Simulation summary

According to r2SCAN, O4VZr (Pmc2_1) (magnetic ordering: ferromagnetic) has a formation energy per atom of -3.01 eV/atom.
According to LDA, Ag2NiSn (F-43m) (on the lattice of Cu2NiSn) has a N(E) within ~0.2 eV of EF of 0.305 states/eV per atom, a Fermi-surface average of vF of 10.50 10⁵ m/s and a maximum local spin moment of 0.000 μ_B.
At the LDA level, ordered RuGe0.2Si0.8 (R-3m) (+3.6% [1-100]/[11-20] shear strain) shows a N(E) within ~0.2 eV of EF of 0.148 states/eV per atom.
At the PET-MAD-S 1.6 (machine-learned potential) level, AlGa2P3 (I-4m2) ((001) biaxial strain, ε = -1.6%) shows an elastic strain energy of 4.237 meV per atom and an avg. in-plane stress (+ = tension) of -2.129 GPa.
At the PBEsol level, ordered AlAs0.25Sb0.75 (Cm) ((010) biaxial strain, ε = -1.5%) shows a theoretical E_gap of 0.64 eV.
At the BLYP level, GaAlP2 (P3m1) shows a direction-averaged hole mass mh (harmonic mean) of 0.279 m₀.
At the PBEsol level, Al2HfO6Pb (P4/mmm) (P = 6 GPa) shows a length of lattice vector a of 3.654 Å, a c of 7.368 Å, a density of 9.039 g/cm³, a nearest-neighbor distance averaged over all atoms of 1.966 Å, a distance from hafnium to the closest atom in its first coordination shell of 2.412 Å and a distance from Hf to its farthest first-shell neighbor of 2.584 Å.
According to PBE+D3(BJ), ordered W0.5Mo0.5S2 (P-6m2) (P = 3 GPa) has a lowest optical phonon frequency at Γ (imaginary shown as negative) of 42.62 cm^-1, a mean electronic dielectric constant ε∞ of 12.90 and a long-wavelength index of refraction (isotropic average) of 3.592.
According to PBE, O4TiW (C2/m) has an average volume per atom of 11.9 Å^3/atom.
At the GW (G0W0@PBE) level, germanane (germanium monohydride) (P-3m1) (cell parameters taken from SiH) shows a theoretical E_gap of 2.53 eV.
According to PBE, HfB2 (P6/mmm) (on the lattice of TaB2) has a N(E) within ~0.2 eV of EF of 0.098 states/eV per atom.
At the PBEsol level, CdO6Sn2Zn (R3) (+2.25% [0001] uniaxial strain) shows a direction-averaged hole mass mh (harmonic mean) of 2.460 m₀, an elastic strain energy of 2.535 meV per atom and a uniaxial stress (tension positive) of 3.174 GPa.
According to PBE, copper indium oxide (CuInO2) (R3m) (+1.5% [11-20] uniaxial strain) has a theoretical E_gap of 0.00 eV.
At the PBEsol level, Au2AsCl (R3m) (on the lattice of Au2PCl) shows a N(E) within ~0.2 eV of EF of 0.303 states/eV per atom and a Fermi-surface average of vF of 5.463 10⁵ m/s.
According to PBEsol, GeSi2 (I-4m2) (+1% biaxial strain in the (001) plane) has a length of lattice vector a of 3.942 Å, a c of 16.40 Å, a density of 3.356 g/cm³, a nearest-neighbor distance averaged over all atoms of 2.392 Å, a distance from silicon to the closest atom in its first coordination shell of 2.376 Å and a distance from Si to its farthest first-shell neighbor of 2.412 Å.
According to PET-OMat-S (machine-learned potential), Li2NPPb (P4/mmm) has an average volume per atom of 15.6 Å^3/atom.
At the GW (G0W0@PBE) level, AsGaInP (Pmm2) shows a theoretical smallest valence-to-conduction band gap at the same k-point of 0.974 eV.
At the PBE level, Rb7VAs4 (Pmn21) shows an average volume per atom of 37.3 Å^3/atom.
According to PET-OMat-S (machine-learned potential), ErReAg4 (F-43m) has a Voigt–Reuss–Hill shear modulus of 33.30 GPa, an E_Hill of 90.05 GPa, a c11 of 139.7 GPa, a c12 of 82.17 GPa and a c44 of 36.71 GPa.
According to EAM (force field), AlNi2W (Fm-3m) (P = 4 GPa) has an average volume per atom of 13.4 Å^3/atom.
According to PET-OMAD-S (machine-learned potential), Mo2ReS8Ti (Imm2) (remark: doubtful: it includes the strain energy of another functional's geometry) has a formation energy per atom of -0.98 eV/atom.
At the MACE-MPA-0 (machine-learned potential) level, BaO6PbZr2 (Cmcm) (remark: without LO-TO splitting) shows a top zone-centre optical mode of 734 cm^-1.
At the rev-vdW-DF2 level, MoTeSe (P3m1) shows a Fermi-surface average of vF of 2.885 10⁵ m/s.
According to PET-MAD-S 1.6+D3(BJ) (machine-learned potential), InGaAl4As6 (C222) (+2.4% biaxial strain in the (001) plane) has an elastic strain energy of 7.882 meV per atom and an avg. in-plane stress (+ = tension) of 2.222 GPa.
At the PBEsol level, SiGe (P63/mmc) shows a formation energy per atom of 0.28 eV/atom.
According to PBE, Ca2LiMg (Fm-3m) ((001) biaxial strain, ε = -1.5%) has an average volume per atom of 31.2 Å^3/atom.
At the PBEsol level, a sheet of ReS3SeW (remark: doubtful) shows an electron work function of 4.09 eV.
At the PBE+D4 level, wurtzite gallium arsenide shows a lowest optical phonon frequency at Γ (imaginary shown as negative) of 55.04 cm^-1.
At the PBE+D3(BJ) level, Te (Pm-3m) shows an average volume per atom of 31.3 Å^3/atom. Experiment gives Te (P3121) a volume of 33.94 Å³/atom (diffraction).
At the PBE+D3(BJ) level, CaH2O2 (P-3m1) ((0001) biaxial strain, ε = +0.75%) shows a static dielectric constant ε0 of 9.7.
According to PBEsol, Cs2H6InTl (Fm-3m) has a density of 5.545 g/cm³, a nearest-neighbor distance averaged over all atoms of 2.256 Å, a length of lattice vector a of 8.913 Å and a ⟨d⟩ from the Tl site to its 6 NNs of 2.494 Å.
According to MACE-MPA-0 (machine-learned potential), CN4Ta2V3 (P3m1) has a Voigt–Reuss–Hill shear modulus of 87.23 GPa, an E_Hill of 236.1 GPa, a c11 of 458.6 GPa, a c12 of 200.9 GPa, a c13 of 147.7 GPa and a c33 of 507.0 GPa.